First-principles data

Compound & Symmetry & Case & Method & Remark & Result & experiment \\
\hline
V$_2$Ni & Fm$\bar{3}$m & - & DFT (LDA) & - & E$_f$ 0.47 eV atom⁻¹ & - \\
Cd$_2$AsCl & R$\bar{3}$m & - & DFT (r2SCAN) & doubtful: it includes the strain energy of another functional's geometry & E$_f$ -0.49 eV atom⁻¹ & - \\
Tl$_2$MnVF$_7$ & Imma & - & PBE+U & - & magnetization M 0.64 μB/atom & - \\
Lu$_2$MnAlO$_6$ & P4/mmm & - & DFT (LDA) & - & cell volume per atom 9.6 A^3/atom & - \\
WV$_2$MoO$_{10}$ & P$\bar{4}$ & -1% strain applied along the [100] axis & DFT (PBEsol) & - & cell volume per atom 13.3 A^3/atom & - \\
Mo3WS8 & Pmm2 & - & PBE+D3(BJ) & - & a 3.150 Å; b lattice parameter 12.09 Å; c lattice constant 5.456 Å; calculated density 5.822 g/cm³; ⟨d$_{NN}$⟩ 2.400 Å; shortest Mo–neighbor distance in the first coordination shell 2.399 Å & - \\
1T-HfSe2 & P-3m1 & -3% biaxial strain in the (0001) plane & DFT (LDA) & - & cell volume per atom 22.3 A^3/atom & - \\
AgAuCuSn & P3m1 & - & r2SCAN+D3(BJ) & doubtful & avg. Fermi velocity v$_F$ 9.968 10⁵ m/s & - \\
L12 PtPd$_3$ & Pm$\bar{3}$m & in the MnPd$_3$ lattice & DFT (PBE) & - & ⟨d$_{NN}$⟩ 2.773 Å; ⟨d$_{NN}$⟩ (Pt site, 12-fold coordination) 2.773 Å & - \\
Ga$_2$Al$_4$NP$_5$ & P3m1 & - & GFN1-xTB (tight binding) & - & K$_0$ 72 GPa & - \\
Na$_2$ThN$_2$ & P$\bar{3}$ & at 6 gigapascals & HSE06+D4 & - & computed bandgap 3.14 eV & - \\
AuNaTe$_4$ & P2/c & - & PET-MAD-S 1.6 (machine-learned potential) & doubtful: it relaxed to a cell whose proportions differ from the given one's by over 8% & cell volume per atom 33.7 A^3/atom & - \\
3R-TaS$_2$ & - & - & vdW-DF-cx & - & basal-plane ρλ 10.95 10⁻¹⁶ Ω m²; bulk resistivity × MFP, c direction 343.5 10⁻¹⁶ Ω m² & - \\
SrCa$_2$F$_6$ & I4/mmm & +2% (001) biaxial strain & DFT (PBE) & - & static k value 10.0 & - \\
fcc Ag & - & - & DFT (LDA) & - & avg. Fermi velocity v$_F$ 14.40 10⁵ m/s; shear modulus (VRH average) 38.91 GPa; Young's modulus (Voigt–Reuss–Hill average) 106.5 GPa; stiffness matrix element C11 162.7 GPa; stiffness matrix element C12 121.5 GPa; stiffness matrix element C44 59.53 GPa & shear modulus = 29 GPa (polycrystal, cast block, average over directions, torsion), Young's modulus = 83 GPa (fcc), C11 = 124 GPa (single crystal, 300 K), C12 = 93.4 GPa (A1, single crystal, 298 K, adiabatic), C44 = 46.1 GPa (fcc, 298 K) \\
PbWO$_5$ & Amm2 & - & DFT (PBEsol) & - & E$_f$ -1.50 eV atom⁻¹ & - \\
cubic CsPbF3 & Pm-3m & - & DFT (PBE) & - & cell volume per atom 23.5 A^3/atom & volume = 22.12 Å³/atom (diffraction) \\
ordered Ta$_{0.5}$Nb$_{0.5}$N & P$\bar{6}$ & - & PET-OMAD-S (machine-learned potential) & - & cell volume per atom 11.3 A^3/atom & - \\
ilmenite-type LiNbO$_3$ & - & -1.5% (0001) biaxial strain & HSE06@PBE & - & computed bandgap 5.86 eV & unstrained LiNbO3 (R3c): band gap = 4.0 eV (approximate value) \\
Zn5S2Se3 & I-4m2 & - & WC & - & direction-averaged hole mass m$_h$ (harmonic mean) 0.252 m0 & - \\
Fe$_5$CoPtNi & P4/mmm & - & DFT (PBEsol) & - & cell volume per atom 11.6 A^3/atom & - \\
Pt$_3$CuAl$_4$ & R3 & - & EAM (force field) & without LO-TO splitting & maximum zone-center phonon frequency (no LO-TO splitting) 313 cm^-1 & - \\
ordered Hf$_{0.5}$Zr$_{0.5}$Se$_2$ & - & 2D form, in-plane uniaxial ε = +1.2%, ⊥ shortest lattice translation & DFT (PBE) & - & ionization potential (IP) 5.48 eV & - \\
AlOCl & Pmmn & - & PBE+D3 & - & cell volume per atom 15.1 A^3/atom & volume = 16.71 Å³/atom (diffraction) \\